r²SCAN+rVV10 run on LiSr4BiTe3 in Pbcm, no. 57, Va_Te⁰ finished: M_tot(with vacancy) − M_tot(pristine) = 0.00 μB
DFT (r2SCAN) run on Zn2GaPN4(101) surface in P2_1, no. 4 finished: surface energy per unit area = 1.51 J m-2
r²SCAN+rVV10 run on Ba5AgSi2O in I4/mcm, no. 140 finished: V/N = 32.8 Å³ per atom
DFT (r2SCAN) run on Cs2Sr2TiTa2O10 in Fmm2 finished: G-modulus = 50 GPa, Young's modulus = 121 GPa
a fit to the RPA's screening (on r²SCAN's bands) run on ZnAu3O4 in R-3m, no. 166 finished: range-separation parameter of the model dielectric function = 1.26 Å⁻¹
an estimate of Ce³⁺'s light (r²SCAN+U ΔSCF and a learned potential's force constants, scaled to measurement) run on Ca14Ac7P6NI28 in P3, no. 143 finished: predicted energy of the 5d–4f luminescence of Ce³⁺ = 1.91 eV
DFT (r2SCAN) run on PbSn(BO3)2 in R-3, no. 148 finished: ρ = 6.08 g/cm³, formation energy ΔEcp relative to the most competing phases = -2 meV atom⁻¹, cohesive energy = 5.70 eV atom⁻¹
DFT (r2SCAN) run on CaPd3N in Pm-3m, no. 221 finished: magnetization M = 0.00 μB/atom